Formula, Symmetry, System, Functional, Remark, Result, experiment
Na4SrLa3Ta2V6O24, "R32, No. 155", -, r2SCAN, the magnetic order is undecided, highest magnetic moment on any atom 0.93 μ_B; volume magnetization μ0M 0.18 T; abs(P(EF)) 100 %, -
CuCdO2, "P21/m, No. 11", -, r2SCAN+U, -, highest magnetic moment on any atom 0.60 μ_B; volume magnetization μ0M 0.00 T; energy advantage of parallel spin alignment over the best alternative arrangement -114 meV per magnetic atom, -
Hf2TiN4, "Pnma, No. 62", -, r2SCAN, -, magnetization M 0.00 μB per atom, -
Fe5SiB2(114) surface, "I4/mcm, No. 140", -, PBEsol, -, surface energy σ 2.78 J/m2, -
Al2SeS3, "P-1, No. 2", NM calculation, r2SCAN+rVV10, -, calculated Eg 0.00 eV, -
InZr3N5, "Cmc21, No. 36", -, r2SCAN, -, magnetization M 0.00 μB per atom, -
SrLa2ZnO5, P4212, -, r2SCAN, -, D_calc 6.27 g/cm^3; E_compound − E_competing phases 51 meV atom⁻¹; cohesive energy of the solid 5.84 eV per atom, -
MgSnO, "P4/mmm, No. 123", NM calculation, r2SCAN+rVV10, -, V/N 15.5 Å³/atom, -
La2Fe3Sn5, "C2/m, No. 12", -, r2SCAN, -, highest magnetic moment on any atom 2.79 μ_B; volume magnetization μ0M 0.00 T; abs(P(EF)) 0.00 %; energy advantage of parallel spin alignment over the best alternative arrangement -15 meV per magnetic atom, -
GaSn3S7, "R-3, No. 148", -, r2SCAN+rVV10, -, V/N 22.5 Å³/atom, -
ThN, P-6m2, -, r2SCAN, -, modulus of rigidity 50 GPa; elastic modulus 136 GPa, -
DyAl2PBr6, "P2/c, No. 13", -, r2SCAN+rVV10, -, D_calc 3.86 g/cm^3; E_compound − E_competing phases 100 meV atom⁻¹, -
MgNb2N4, Cmcm, -, r2SCAN, -, magnetization M 0.00 μB per atom, -
NiB2O4, C2/c, -, HSE06, -, V/N 7.7 Å³/atom, -
LaHfTaO6, P21/m, -, r2SCAN+rVV10, -, V/N 14.1 Å³/atom, -
wurtzite manganese selenide, -, -, r2SCAN+rVV10, -, V/N 24.6 Å³/atom, volume = 24.70 Å³/atom (diffraction)